With DFT-PBEsol, we obtain for the (110) facet of zincblende gallium phosphide (slab thickness = 9.6 Å) a valence band maximum below the vacuum level of 5.31 eV. When it is measured, the ionisation energy is 6.01 eV ((110) face). With DFT-PBEsol, we obtain for the (001) facet of hafnium titanate (space group P2/c, no. 13) (slab thickness = 10.1 Å) a valence band maximum below the vacuum level of 6.04 eV. With DFT (LDA), we obtain for a sheet of InTe (space group R3m) (1 layer) a valence band maximum below the vacuum level of 5.69 eV. Calculations on the (100) facet of Al₂PAs (space group P-4m2, no. 115) (slab thickness = 6.0 Å) with DFT (LDA) yield a valence band maximum below the vacuum level of 5.54 eV. With HSE06@PBE, we obtain for a 2D form of WMoTe₄ (space group C2/m, no. 12) (3 ML) a valence band maximum below the vacuum level of 4.71 eV. With DFT-PBE, we obtain for the (110) surface of SnGeO4 (space group I41md) (4.7 Å film) a valence band maximum below the vacuum level of 8.18 eV. Calculations on the (110) facet of tantalum pentoxide (space group Cmmm, no. 65) (slab thickness = 11.1 Å) with HSE06@PBE yield a valence band maximum below the vacuum level of 7.72 eV. Calculations on the (100) surface of BaSrZr2O6 (space group I-42m) (5.8 Å film) with DFT-PBEsol yield a valence band maximum below the vacuum level of 5.10 eV. With DFT-PBEsol, we obtain for the (001) surface of monoclinic HfO2 (space group P21/c) (7.8 Å film) a valence band maximum below the vacuum level of 7.22 eV. Calculations on the (010) facet of Cd₂ZnSTe₂ (space group Imm2, no. 44) (slab thickness = 8.6 Å) with PBE0@PBE yield a valence band maximum below the vacuum level of 5.93 eV. Calculations on a (10-10)-oriented film of Sc₂AlN₃ (~8 Å thick ({211} of the parent cubic lattice), outermost Sc replaced by Ga) with DFT-PBE yield a valence band maximum below the vacuum level of 5.25 eV. With vdW-DF-C09, we obtain for the (100) facet of VSnO₄ (space group Cmmm, no. 65) (slab thickness = 13.0 Å) a valence band maximum below the vacuum level of 6.62 eV. With vdW-DF-C09, we obtain for the (100) facet of silver copper sulfide (space group Cmcm, no. 63) (slab thickness = 3.9 Å) a valence band maximum below the vacuum level of 5.39 eV. Calculations on a 2D form of CdI2-type tin diselenide (2 ML) with r2SCAN+rVV10 yield a valence band maximum below the vacuum level of 6.28 eV. With DFT-PBE, we obtain for a (100)-oriented film of zirconia (slab thickness of about 9 Å) a valence band maximum below the vacuum level of 5.12 eV. Calculations on a (100)-oriented film of ScIn₃Te₄ (slab thickness of about 8 Å) with DFT-PBE yield a valence band maximum below the vacuum level of 4.91 eV. Calculations on the (010) surface of Ge2N2O (space group Cmc21) (11.7 Å film) with hybrid DFT (HSE06) yield a valence band maximum below the vacuum level of 7.48 eV. With HSE06@PBE, we obtain for the (101) facet of Na₄SSe (space group P4/mmm, no. 123) (slab thickness = 15.3 Å) a valence band maximum below the vacuum level of 4.67 eV. With PBEsol+D3(BJ), we obtain for a 2D form of Ga₄TeSeS₂ (space group Cm, no. 8) (number of layers: 1) (remark: doubtful) a valence band maximum below the vacuum level of 5.56 eV. With MS2, we obtain for a 2D form of BiSbSe₃ (space group R3m, no. 160) (number of layers: 1) (remark: doubtful) a valence band maximum below the vacuum level of 5.73 eV. With TPSS, we obtain for a sheet of GeS a valence band maximum below the vacuum level of 5.17 eV. Calculations on the (001) facet of Al₄SiO₈ (space group C2/m, no. 12) (slab thickness = 7.4 Å) with DFT-PBE yield a valence band maximum below the vacuum level of 6.51 eV. Calculations on the (010) surface of Rb2K3Cl5 (space group C2/m) (5.3 Å film) with DFT-PBEsol yield a valence band maximum below the vacuum level of 5.57 eV. Calculations on the (11-20) facet of magnesium silicon nitride (space group P3m1, no. 156) (slab thickness = 9.3 Å) with DFT-PBE yield a valence band maximum below the vacuum level of 4.76 eV. With DFT (LDA), we obtain for the (11-20) surface of InGa4As5 (space group R3m) (6.1 Å film) a valence band maximum below the vacuum level of 5.06 eV. Calculations on a 2D form of Bi₂Te₂Se (space group R-3m, no. 166) (3 ML) with rev-vdW-DF2 yield a valence band maximum below the vacuum level of 5.21 eV. Calculations on the (11-20) facet of ZrSiC₂ (space group P3m1, no. 156) (slab thickness = 6.6 Å) with DFT-PBEsol (remark: doubtful: the cells may differ in a second way, such as a distortion that only some of them made, so their differences needn't come from the stated change) yield a valence band maximum below the vacuum level of 3.72 eV. With DFT-PBE, we obtain for the (100) facet of Hg₅Se₂Te₃ (space group C2, no. 5) (slab thickness = 20.5 Å) a valence band maximum below the vacuum level of 5.34 eV. With hybrid DFT (HSE06), we obtain for a 2D form of rhombohedral molybdenum disulfide (4 ML) (remark: doubtful) a valence band maximum below the vacuum level of 5.47 eV. As measured, MoS2 (2H monolayer, P63/mmc) has an ionisation energy of 6.02 eV (monolayer, UPS). With PBE+D3(BJ), we obtain for a 2D form of beta-gallium selenide (space group P6₃/mmc, no. 194) (3 ML) a valence band maximum below the vacuum level of 5.30 eV. In experiments on GaSe (phase not stated), the ionisation energy is 5.4 eV. Calculations on a sheet of GeBiSbTe4 (space group P21/m) (1 layer) with rev-vdW-DF2 yield a valence band maximum below the vacuum level of 5.23 eV. With DFT-PBEsol, we obtain for the (11-20) facet of In₅As₂Sb₃ (space group R3m, no. 160) (slab thickness = 6.7 Å) a valence band maximum below the vacuum level of 4.73 eV.